Calculated properties

r²SCAN gives an ultrathin sheet of Sn2GeTe2Se4 (remark: doubtful: it includes the strain energy of another functional's geometry) an energy of mixing from Sn2GeSe6 and Sn2GeTe6 as such sheets of 16.19 meV/atom.

PET-OMat-S+D3(BJ) (machine-learned potential) predicts that a neutral vacancy on the Ga sublattice (VGa) (site 1 of 2) in trigonal AlGa2As3 (space group P3m1, #156) (24-atom cell, μi = μi(pure element)) has a formation energy of 3.21 eV.

GGA-PBE predicts that a (11-20)-oriented rhombohedral NbHf3C4 surface (space group R-3m, #166) (thickness t = 4.9 Å) has a density of states within about 0.2 eV of the Fermi level of 0.439 states/eV per atom.

DFT-LDA gives an ultrathin sheet of monoclinic SnVS4 (space group P2/m, #10) (2 monolayers) a work function of 6.16 eV.

AM05 gives rhombohedral Al2Zn3S6 (space group R3, #146) a formation energy of -0.84 eV/atom.

optB88-vdW gives a neutral native P interstitial (P_i) in trigonal GaIn2B3N3P3 (space group P31m, #157) (36 atoms/cell) (remark: doubtful) a net spin moment of the cell of 0.407 μB and a largest spin moment on one atom of 0.080 μB.

optB86b-vdW gives tetragonal Co2CaGe2 (space group I4/mmm, #139) a density of states within about 0.2 eV of the Fermi level of 0.467 states/eV per atom.

revPBE predicts that the (111) surface of FeIr3 (space group Pm-3m) (8.7 Å film) (remark: doubtful) has a density of states within about 0.2 eV of the Fermi level of 1.294 states/eV per atom.

DFT-LDA predicts that a (001) film of NiCu6 (about 8 Å thick ({311} on the underlying cubic axes), with Ag for the outermost Cu) has a calculated band gap of 0.00 eV.

HSE gives an ultrathin sheet of orthorhombic GaCrS2Br2 (space group Pmm2, #25) (1L) a net magnetic moment of 0.50 μB/atom.

GW (G0W0 from PBE) predicts that Zr substituting for Hf in HfO2 (space group Pca21) (25% Zr) has a calculated widest gap near the Fermi level of 5.622 eV and a calculated gap between filled and empty levels of 5.622 eV. In experiments on HfO2 (phase not stated), the band gap is 5.6 eV (approximate, gate dielectric).

GGA-PBEsol gives neutral Li in an interstitial position (Li_i) in hexagonal YCsO2 (space group P6_3/mmc, #194) (32 atoms/cell) a calculated widest gap near the Fermi level of 2.918 eV and a calculated gap between filled and empty levels of 0.000 eV.

r2SCAN+rVV10 gives rhombohedral thallous oxide (Tl2O) (space group R-3m, #166) a calculated smallest direct gap of 0.734 eV.

GGA-PBE gives a neutral In-on-As antisite (InAs) (site 1 of 2) in monoclinic In5P2As2Sb (space group Cm, #8) (30-atom cell, μi = μi(pure element)) (remark: doubtful: it includes the strain energy of another functional's geometry) a formation energy of 2.41 eV.

optB88-vdW gives a Zr-on-Nb substitution (ZrNb) (site 1 of 3) in monoclinic Nb3Ta2HfN6 (space group Pm, #6) (substitution level 1/6) (remark: doubtful: it includes the strain energy of another functional's geometry) a substitution energy of -1.23 eV.

GGA-PBE predicts that MgGeO3 (space group C2/m) has a volume of 10.9 Å³/atom. When MgGeO3 (C2/c) is measured, the volume is 10.88 Å³/atom (293 K, diffraction).

PBE+D3(BJ) predicts that a Sb-on-Te substitution (SbTe) in hexagonal GaTlSeTe (space group P-6m2, #187) (substitution level 1/8) has a substitution energy of 0.99 eV.

MACE-MPA-0 (machine-learned potential) predicts that rhombohedral AlGaHgO4 (space group R3m, #160) has a bulk modulus of 154 GPa.

optB86b-vdW predicts that M'-YTaO4 (space group P2/c) has a calculated widest gap near the Fermi level of 4.019 eV and a calculated gap between filled and empty levels of 4.019 eV. Experiment gives it a band gap of 5.1 eV (powder, absorption edge and luminescence excitation).

PBE+D3 gives the (110) surface of chalcopyrite AgGaS2 (space group I-42d) (8.2 Å film) a calculated band gap of 1.74 eV. When bulk AgGaS2 (I-42d) is measured, the band gap is 2.67 eV (powder, UV-visible diffuse reflectance).

HSE06@PBE gives the (100) surface of ZrO2 (space group P42/nmc) (3.6 Å film) a calculated smallest direct gap of 5.485 eV. Experimentally, ZrO2 (tetragonal, P42/nmc) has a smallest direct gap of 5.87 eV (film, nanostructure, 5 nm layers in Al2O3 nanolaminate, Al2O3 absorption subtracted, optical transmission and reflection).

GGA-PBEsol predicts that a Sb-on-Zr substitution (SbZr) in cubic ZrTiBa2O6 (space group Fm-3m, #225) (substitution level 1/4) (remark: doubtful) has a net spin moment of the cell of 0.180 μB and a largest spin moment on one atom of 0.056 μB.

DFT-LDA gives the (11-20) surface of rhombohedral cadmium germanium nitride (CdGeN2) (space group R3m, #160) (thickness t = 8.4 Å) an ionization energy of 5.55 eV.

B3LYP predicts that rutile titania (space group P4_2/mnm, #136) has a calculated widest gap near the Fermi level of 3.601 eV and a calculated gap between filled and empty levels of 3.601 eV. In experiments on TiO2 (P42/mnm), the band gap is 3.05 eV (rutile).